Simulation summary

crystal; space group; system; method; result; measured
hexagonal antiperovskite Ba3NSb; -; -; DFT-PBE; "unit cell dimension a 7.624 angstrom; c 6.698 angstrom; calculated density 5.396 g/cm³; avg. NN distance rNN 2.910 angstrom; shortest interatomic distance 2.684 angstrom"; a = 7.534, c = 6.643 Å (2H, BaNiO3 type)
HfSF2; #123; neutral fluorine vacancy (V(F)), 32-atom supercell; HSE06@PBE; "computed widest DOS gap near the Fermi level EF 1.433 eV; computed gap between the highest occupied and lowest unoccupied levels 1.433 eV; total spin magnetic moment of the cell 1 Bohr magnetons; largest atomic spin magnetic moment 0.165 Bohr magnetons"; -
Ge3Si2C; P3m1; -; DFT-PBEsol; "unit cell dimension a 3.715 angstrom; c 9.147 angstrom; calculated density 4.346 g/cm³; avg. NN distance rNN 2.166 angstrom; shortest interatomic distance 1.891 angstrom"; -
GaAl2N3; #156; neutral antisite gallium on the aluminum sublattice (Ga(Al)) (site 1 of 2), 24-atom supercell; HSE06@PBE; "computed widest DOS gap near the Fermi level EF 4.248 eV; computed gap between the highest occupied and lowest unoccupied levels 4.248 eV"; GaAl2N3 (alloy, P63mc): band gap = 4.87 eV (film, optical transmittance and reflectance)